Calculated properties

| compound | space group | theory | result | expt. |
|---|---|---|---|---|
| CdFeS₂ | I4̄2d, No. 122 | HSE06 | computed min. direct gap 2.65 eV | - |
| cesium perchlorate | P4₂/nmc, No. 137 | HSE06 | computed min. direct gap 7.64 eV | - |
| Sillén X1 phase BaBiO₂Br | - | HSE06 | computed min. direct gap 4.33 eV | - |
| nickel stannate | R3̄, No. 148 | r2SCAN | computed min. direct gap 1.93 eV | - |
| monoclinic magnesium tungsten oxide | - | r2SCAN+U | computed min. direct gap 4.04 eV | band gap = 4.95 eV (77 K, excitation threshold of thermally stimulated luminescence) |
| SrLuCuCoO5 | P4mm | r2SCAN+rVV10 | computed min. direct gap 0.79 eV | - |
| PBr₂Cl₁₁ | C2, No. 5 | r2SCAN+D4 | computed min. direct gap 2.48 eV | - |
| SrZrSe3 | R-3 | r2SCAN+rVV10 | computed min. direct gap 2.12 eV | - |
| Zn₃(SO₄)₂(TeO₃) | P1, No. 1 | HSE06 | computed min. direct gap 5.19 eV | - |
| SrCoFeO₄ | Cc, No. 9 | r2SCAN | computed min. direct gap 0.68 eV | - |
| Pb2ReO4F3 | P1 | r2SCAN+rVV10 | computed min. direct gap 3.90 eV | - |
| NaCrH₄ | P2₁, No. 4 | HSE06 | computed min. direct gap 4.15 eV; ρ_calc 2.19 g/cm³ | - |
| Lu₃Hf₄Nb₃O₂₀ | P1̄, No. 2 | r2SCANh | computed min. direct gap 5.08 eV; ρ_calc 8.70 g/cm³; energy above the lowest-energy combination of other phases 16 meV/atom | - |
| Be₂Al₂O₅ | C222₁, No. 20 | HSE06 | computed min. direct gap 8.11 eV | - |
| thortveitite-type calcium pyroarsenate | C2/m, No. 12 | r2SCAN | computed min. direct gap 4.49 eV | - |
| NaInTe₂ | I4̄2d, No. 122 | HSE06 | computed min. direct gap 2.12 eV; ρ_calc 4.21 g/cm³; energy above the lowest-energy combination of other phases -36 meV/atom | - |
| KLi₂As | R3̄m, No. 166 | r2SCANh | computed min. direct gap 1.30 eV; ρ_calc 2.25 g/cm³; energy above the lowest-energy combination of other phases 5 meV/atom | - |
| RbCuCl₂ | C2/c, No. 15 | HSE06 | computed min. direct gap 3.84 eV | - |
| Li₂Tl₂HfSe₄ | P4₂/nnm, No. 134 | HSE06 | computed min. direct gap 2.94 eV | - |
| CsTlO₂ | R3̄m, No. 166 | HSE06 | computed min. direct gap 2.35 eV | - |
| Zn₂(NH₂)Cl₃ | C2, No. 5 | HSE06 | computed min. direct gap 5.25 eV | - |
| Cs₄Zn₂TeS₃ | Pmc2₁, No. 26 | HSEsol | computed min. direct gap 3.24 eV; computed E_gap with SO coupling 3.13 eV; ρ_calc 4.40 g/cm³; energy above the lowest-energy combination of other phases 14 meV/atom | - |
| Ba3SiTeS4 | Pnma | HSEsol | computed min. direct gap 3.13 eV; computed E_gap with SO coupling 2.99 eV; ρ_calc 4.24 g/cm³; energy above the lowest-energy combination of other phases 58 meV/atom | - |
| Li₂ReO₃ | R3̄c, No. 167 | HSE06 | computed min. direct gap 2.78 eV | - |